Simulation summary

Formula	Symmetry	Functional	Remark	Computed band-gap energy [eV]	experiment
Ag2ZnSiO4	Pc	an optimally tuned hybrid with spin-orbit coupling	-	3.78	-
Cs2SrCdBiAs	Pmc2_1	hybrid DFT (HSE06)	-	0.81	-
KMg4(PO4)3	Pnnm	hybrid DFT (HSE06)	-	7.00	-
K3CuO2F2	Immm	hybrid DFT (HSE06)	-	3.06	-
Li8Mg4Hg3ZnP8	P-4	DD-RSH-CAM with spin-orbit coupling	-	1.96	-
Li6PdSc2O7 (lithium palladium scandium oxide)	P-1	hybrid DFT (HSE06)	-	4.07	-
Ni2Ir3TaO12	Cmmm	DFT (r2SCAN)	-	0.00	-
InGa2N3	Imm2	r2SCANh	-	1.75	-
Li4RhAu6Si6 (lithium rhodium gold silicide)	Im-3m	DFT (r2SCAN)	-	0.00	-
DyNi2B2C	I4/mmm	DFT (r2SCAN)	4f levels left out	0.00	band gap = 0 eV (a metal, no gap)
CsScTe2	R-3m	hybrid DFT (HSE06)	-	1.61	-
La2Bi2Ti3O12 (lanthanum bismuth titanium oxide)	Aea2	r2SCANh	-	3.37	-
K3NaZnP14 (potassium sodium zinc phosphide)	P1	hybrid DFT (HSE06)	-	2.87	-
LiPaO3	Cmcm	hybrid DFT (HSE06)	-	4.26	-
GaAlS3 (gallium aluminum sulfide)	Cc	hybrid DFT (HSE06)	-	3.36	-
Mg2Be4CN2F2	I4/mmm	hybrid DFT (HSE06)	-	0.00	-